First-principles data

Experiment gives SiC (P63mc) a volume of 10.34 Å³/atom (diffraction). We ran DFT-r2SCAN on 2H-SiC (P63mc) and found that its volume is 10.3 Å³/atom. In the lab, LaAsTe (Pnma) shows a volume of 28.05 Å³/atom (153 K, diffraction). When LaAsTe (No. 62) is calculated with r2SCAN+rVV10, the volume is 28.6 Å³/atom. In the lab, Sr(NO3)2 (Pa-3) shows a volume of 13.23 Å³/atom (diffraction). We ran r2SCAN+rVV10 on Sr(NO₃)₂ (No. 205) and found that its volume is 12.7 Å³/atom. Experimentally, Cs2O (R-3m) has a volume of 33.10 Å³/atom (diffraction). We ran optB86b-vdW on Cs₂O (No. 164) and found that its volume is 32.9 Å³/atom. We ran DFT-r2SCAN on TlSbO4 (P2/c) and found that its volume is 13.0 Å³/atom. When Ca₁₂IrPb₄ (No. 229) is calculated with DFT-r2SCAN, the volume is 32.1 Å³/atom. We ran r2SCAN+rVV10 on Zr₈C₂N (No. 12) and found that its volume is 18.1 Å³/atom. We ran DFT-r2SCAN on V₂CuAl₅ (No. 123) and found that its volume is 14.3 Å³/atom. We ran r2SCAN+rVV10 on Ca₂SnBr₆ (No. 166) and found that its volume is 32.7 Å³/atom. When Na4Fe5O10 (P-1) is calculated with r2SCAN+U+rVV10, the volume is 11.0 Å³/atom. We ran DFT-r2SCAN on Li₇BiSe₂ (No. 71) and found that its volume is 18.6 Å³/atom. We ran r2SCAN+rVV10 on Ra₂P₂S₆ (No. 166) and found that its volume is 25.7 Å³/atom. When Ga₁₃Sb₁₂Se₁₃ (No. 143) is calculated with r2SCAN+D4, the volume is 29.9 Å³/atom. When ScHfTaO₆ (No. 60) is calculated with DFT-HSE06, the volume is 11.8 Å³/atom. When TlCu₂O₄ (No. 88) is calculated with r2SCAN+U+rVV10, the volume is 10.8 Å³/atom. When Ti4Ta2AuC4Cl3 (C2/m) is calculated with DFT-r2SCAN, the volume is 14.3 Å³/atom. We ran DFT-r2SCAN on Ir₈B₈I (No. 12) and found that its volume is 15.8 Å³/atom. When Ga₃F₈ (No. 12) is calculated with DFT-r2SCAN, the volume is 14.2 Å³/atom. Measurements on CuNb2O6 (Pbcn) find a volume of 11.26 Å³/atom (diffraction). We ran DFT-HSE06 on CuNb2O6 (C2/c) and found that its volume is 12.4 Å³/atom. When CdSnS₂ (No. 166) is calculated with r2SCAN+rVV10, the volume is 22.2 Å³/atom. In the lab, Na2Si2O5 (P21/c) shows a volume of 13.09 Å³/atom (diffraction). We ran DFT-r2SCAN on Na₂Si₂O₅ (No. 108) and found that its volume is 15.6 Å³/atom. We ran r2SCAN+rVV10 on Na₂HfTe₃ (No. 15) and found that its volume is 29.2 Å³/atom. We ran r2SCAN+rVV10 on MoGaAl (No. 153) and found that its volume is 14.9 Å³/atom. We ran revTPSS on In₈Ge₇O₂₄(CO₄) (No. 8) and found that its volume is 12.6 Å³/atom.